First-principles data

Mg5ZnO6 in R32, +0.5% biaxial strain in the (0001) plane by rigid-ion Morse (force field) → cell volume per atom 11.3 Å^3/atom
BaCa3Ge8 in R32, -4.5% uniaxial strain along [0001], other dimensions held by PET-MAD-S 1.6 (machine-learned potential) (remark: without LO-TO splitting) → maximum zone-center phonon frequency (no LO-TO splitting) 256 cm-1
LaY3 in Pm-3m by PET-OMAD-S (machine-learned potential) → G_VRH 14.60 GPa, Hill Young's modulus EH 38.09 GPa, maximum zone-centre phonon frequency ω_max of the modelled cell 115.7 cm-1, mixing enthalpy (reference states: La and Y, both in space group Fm-3m) 86.65 meV per atom, νH 0.305, polycrystalline P-wave velocity 3.139 km s⁻¹
scandium niobate in #14 by HSE06 → formation energy per atom -3.19 eV/atom
HfTiTe4 in I-4m2 by PBEsol → polycrystalline transverse sound velocity 1.912 km s⁻¹, elastic Debye temperature θD 207.4 K
AlNbO4 in F-43m by r²SCAN+D3(BJ)-ATM → cell volume per atom 23.5 Å^3/atom
RbAgPbF6 in #149 by r2SCAN → formation energy per atom -2.16 eV/atom
Mg3Hg3Se2S4 in #8 by r²SCAN+SOC → hole eff. mass (directional harmonic avg.) 0.439 mₑ
Sc2SeO in R-3m by r2SCAN (remark: without LO-TO splitting) → maximum zone-center phonon frequency (no LO-TO splitting) 361 cm-1
BeCd3Te2Se2 in Cmm2 by Hartree-Fock+SOC → G_VRH 21.92 GPa, Hill Young's modulus EH 56.71 GPa, maximum zone-centre phonon frequency ω_max of the modelled cell 369.0 cm-1, ΔH_mix relative to BeCd3Se4 (P-43m) and BeCd3Te4 (P-43m) 21.00 meV per atom, νH 0.294, polycrystalline P-wave velocity 3.831 km s⁻¹
rock-salt TiN in Fm-3m, +2% biaxial strain in the (111) plane by GFN1-xTB (tight binding) → cell volume per atom 9.4 Å^3/atom [lab value: unstrained TiN (Fm-3m): volume 9.51 Å³/atom (diffraction)]
HfTa2C3 in #71 by r2SCAN → cell length a 3.191 angstrom, unit-cell edge length b 4.518 angstrom, c 9.571 angstrom, mass per unit volume 13.87 g/cm³, average nearest-neighbor distance 2.245 angstrom
Li2Ga in #63, +2% uniaxial strain along [010] by r2SCAN → longest center-to-vertex distance in the Ga coordination polyhedron 3.239 angstrom, ⟨ε⊥⟩ -0.435 %
ordered HfPTe0.5Se0.5 in #44 by BEEF-vdW → incompressibility 102 GPa
ZrNi5 in #65, +0.8% uniaxial strain along [010] by r2SCAN → mean density of states in a window of roughly ±0.2 eV centred on EF 0.997 states/eV per atom, E_strain 0.382 meV per atom, uniaxial stress (tension positive) 0.990 GPa
Sc2AlN3 in #164, +2.4% biaxial strain in the (0001) plane by PBEsol → lowest Γ-point phonon frequency excluding acoustic modes (imaginary reported as negative) 178.3 cm-1, lattice thermal conductivity at room temperature, averaged over x, y and z 15.20 W m-1 K-1, lattice thermal conductivity parallel to c (300 K) 15.76 W m-1 K-1, mean phonon thermal conductivity κph at room temperature, excluding phonon-isotope scattering 15.20 W m-1 K-1